Calculated properties

At the MACE-MPA-0 (machine-learned potential) level, SrYNO (space group P4/mmm) shows a formation enthalpy of -2.1 eV/atom.
At the rSCAN level, MgZn₂Se₃ (space group P3m1) shows a directional harmonic mean hole mass ⟨1/mh*⟩⁻¹ of 0.350 m0.
At the WC level, K3Au2I (space group P4/mmm) (remark: doubtful: the gap is so narrow that the bands may be crossed or inverted) shows a calculated smallest direct gap of 1.334 eV.
According to LDA, Ni3In (space group P63/mmc) has a formation enthalpy of -0.1 eV/atom. Experimentally, Ni3In (P63/mmc) has a formation enthalpy of -46.93 kJ/mol (298.15 K, experimental value quoted from Schmid).
At the PET-MAD-S 1.6+D3(BJ) (machine-learned potential) level, InAl₄As₄Sb (space group Imm2) shows an elastic Debye temperature θD of 318.3 K.
At the HSE06 level, delafossite copper(I) aluminate (space group R3̄m) shows a cell volume per atom of 10 Å3/atom. In the lab, CuAlO2 (R-3m) shows a volume of 10.04 Å³/atom (diffraction).
At the HSE06 level, SnSi₇ (space group Cm) ((001) plane strained biaxially by +0.8%) shows a calculated smallest direct gap of 1.067 eV, a ΔE vs. the undeformed cell of 1.562 meV atom⁻¹ and an average of the two in-plane principal stresses (tension taken as positive) of 1.430 GPa.
At the HISS level, CClN (space group Pmmn) shows a calculated bandgap of 8.2 eV.
According to r2SCAN, ScPtRhZn (space group I4̄m2) has a DOS within ~0.2 eV of EF of 0.434 states/eV per atom and an average Fermi velocity of 4.185 10⁵ m/s.
According to PBEsol, CsIrSe₂ (space group P6₃/mmc) has a directional harmonic mean hole mass ⟨1/mh*⟩⁻¹ of 0.685 m0, a Hill shear modulus of 34.99 GPa, a Young's modulus (Voigt–Reuss–Hill average) of 88.61 GPa, a C11 of 134.3 GPa and a C12 of 51.39 GPa.
At the r2SCAN level, AcAg₂BS₄ (space group I222) shows a maximum distance from Ag to its first-shell neighbors of 2.593 Å.
At the evGW@r2SCAN level, silyl bromide (space group Cmc2₁) shows a calculated bandgap of 8.8 eV.
At the r2SCAN level, Pt5InGa (space group P4/mmm) shows a cell volume per atom of 16 Å3/atom.
At the PBEsol level, Mg₂SeTe (space group R3̄m) (ε_[11̄00] = +0.5%, uniaxial) shows a cell volume per atom of 23 Å3/atom.
According to r2SCAN, NbV₃S₁₀ (space group Pm) has a calculated bandgap of 0.2 eV.
According to r2SCAN, W₂Co₃Al (space group Cmmm) (fixed Ti₂Co₃Al cell) has a lowest optical-branch frequency at the BZ center (negative for an imaginary mode) of 74.69 cm⁻¹.
At the PET-OMat-S (machine-learned potential) level, YSH (space group P6̄m2) ((112̄0) in-plane biaxial strain of +1.6%, no out-of-plane cell relaxation) shows a ΔE vs. the undeformed cell of 4.932 meV atom⁻¹ and an average of the two in-plane principal stresses (tension taken as positive) of 3.156 GPa.
According to PBEsol, Sc₃Ru₂Ir (space group P4/mmm) has a C33 of 277.7 GPa, a C44 of 60.35 GPa, a Drude ħω_p (c-axis component) of 6.431 eV, a ρ × λ (directional average) of 8.246 10⁻¹⁶ Ω m², a ρλ figure of merit for basal-plane transport of 7.963 10⁻¹⁶ Ω m² and a bulk resistivity × MFP, c direction of 8.879 10⁻¹⁶ Ω m².
According to vdW-DF-cx, TiHf₃SSe₇ (space group P3m1) has a cell volume per atom of 24 Å3/atom.
At the B1WC level, γ-nitrogen (N) shows a calculated smallest direct gap of 9.050 eV. Experiment gives N2 (Pa-3) an optical gap of 8.5 eV (film, 6 K, VUV absorption).
According to HSEsol, Y2SiS (space group R-3m) has a C13 of 53.37 GPa, a C33 of 136.4 GPa, a C44 of 71.41 GPa, an isotropic Poisson ratio (VRH) of 0.248, a polycrystalline longitudinal sound velocity of 5.678 km s⁻¹ and an aggregate shear-wave velocity VS of 3.287 km s⁻¹.
At the PBEsol level, WRh (space group Pmma) ((010) plane strained biaxially by +2.4%) shows a lowest optical-branch frequency at the BZ center (negative for an imaginary mode) of 76.13 cm⁻¹.
According to r2SCAN, Al₄PN₂Sb (space group Pm) (remark: without LO-TO splitting) has a top zone-centre optical mode of 666 cm⁻¹.
At the r2SCAN level, Mg₂GeS₄ (space group I4̄2m) shows a cell volume per atom of 24 Å3/atom.
At the PBEsol level, Ru₆GeSi₂ (space group P6̄2m) (fixed Pd₆GeSi₂ cell) shows a magnetization M of 0.2 Bohr magnetons per atom.
According to r2SCAN, Ag₈Ga (space group I4/mmm) has a formation enthalpy of 0.0 eV/atom.
At the vdW-DF2 level, Rb₂LaBiTe₄ (space group P2/m) (remark: doubtful: it includes the strain energy of another functional's geometry) shows a formation enthalpy of -1.1 eV/atom.
According to PBEsol, In₄PAs₂Sb (space group R3m) has a Hill shear modulus of 24.22 GPa, a Young's modulus (Voigt–Reuss–Hill average) of 63.10 GPa, a C11 of 89.25 GPa, a C12 of 38.52 GPa, a C13 of 31.28 GPa and a C33 of 99.44 GPa.
At the HSE06 level, KAg2SbCl6 (space group R-3) shows a calculated smallest direct gap of 4.183 eV.
At the PBEsol level, GaAlS₃ (space group Cc) (ε_[001] = +0.5%, uniaxial) shows a lowest optical-branch frequency at the BZ center (negative for an imaginary mode) of 73.12 cm⁻¹, an orientationally averaged electronic relative permittivity εr,∞ of 5.670 and a n_avg (long-wavelength limit, mean over directions) of 2.381.
According to PBEsol, NaAg2InCl6 (space group R3) has a calculated smallest direct gap of 1.636 eV.
At the PBEsol level, TaPd6Sb (space group P4/mmm) shows a compression modulus of 198 GPa.